Computed values

compound, symmetry, case, functional, ΔH_f [eV/atom], experimental value
beta-bismuth(III) arsenate, -, -, DFT-PBEsol, -1.4, BiAsO4 (phase not stated): formation enthalpy -795.21 kJ/mol (298.15 K)
Pa3Ru3Ga8, "Immm, No. 71", -, DFT (r2SCAN), -0.5, -
TaCo2B2, P31, -, DFT (r2SCAN), -0.4, -
YPaAl2C3, "Cm, No. 8", -, DFT (r2SCAN), -0.5, -
Na3Pt2H9, "P-3m1, No. 164", -, DFT (r2SCAN), -0.3, -
Ru2ZnSi, Fm-3m, -, DFT (r2SCAN), -0.4, -
KBaAu2Sb2, P-3m1, -, r2SCAN+rVV10, -0.7, -
KGeBrCl2, "Pna21, No. 33", -, r2SCAN+rVV10, -1.4, -
Na4UO5, I4/m, -, DFT (r2SCAN), -2.5, "formation enthalpy -2456.6 kJ/mol (298.15 K, weighted average, selected value, solution calorimetry)"
Li2Mg2In, "R3m, No. 160", without spin polarization, DFT (r2SCAN), -0.2, -
KNaMgGeO4, I-4, -, DFT-PBEsol, -2.0, -
ScRu3C, Pm-3m, -, DFT (r2SCAN), -0.3, -
BiCl2F, Pnma, -, r2SCAN+rVV10, -1.7, -
CuZnInF6, "R3, No. 146", -, DFT (r2SCAN), -2.3, -
Li2CaSi, "Fm-3m, No. 225", -, DFT-PBEsol, -0.4, -
La3MnBi5, "P63/mcm, No. 193", -, r2SCAN+rVV10, -0.8, -
KPtB, P-6m2, -, DFT (r2SCAN), -0.2, -
BaVO2(PO4), C2, -, DFT (r2SCAN), -2.8, -
Ti2WS8, "Pm, No. 6", -, rev-vdW-DF2, -1.0, -
ordered Ga0.5Al0.5Cl2, "P4/nbm, No. 125", -, r2SCAN+D4, -1.5, -
rock-salt SrO, Fm-3m, -, optB86b-vdW, -3.0, "formation enthalpy -592 kJ/mol (298 K, Kubaschewski thermochemical tables)"
Y2IrI2, "P63/mmc, No. 194", -, r2SCAN+rVV10, -1.1, -
NaFe2Al6Si3, "P6/mmm, No. 191", -, DFT (r2SCAN), -0.2, -
cadmium(II) hydroxide, "Cm, No. 8", -, r2SCAN+D4, -1.2, "Cd(OH)2 (hexagonal, P-3m1): formation enthalpy -560.7 kJ/mol (298 K)"
BiSbTeSe2, R3m, -, r2SCAN+rVV10, -0.3, -
MoRe2Se4, "P-1, No. 2", -, r2SCAN+rVV10, -0.6, -
ThNi3Zn2, "Cmmm, No. 65", -, DFT (r2SCAN), -0.4, -
NaLi4ReO6, "C2, No. 5", -, DFT (r2SCAN), -2.1, -
RbSb(CO3)F2, P1, -, DFT (r2SCAN), -2.0, -
Hg5O3, C2, -, rev-vdW-DF2, -0.3, -
CaCu2Ge2, "I4/mmm, No. 139", -, DFT (r2SCAN), -0.4, -
Ca11Sb10, "I4/mmm, No. 139", -, r2SCAN+rVV10, -1.1, -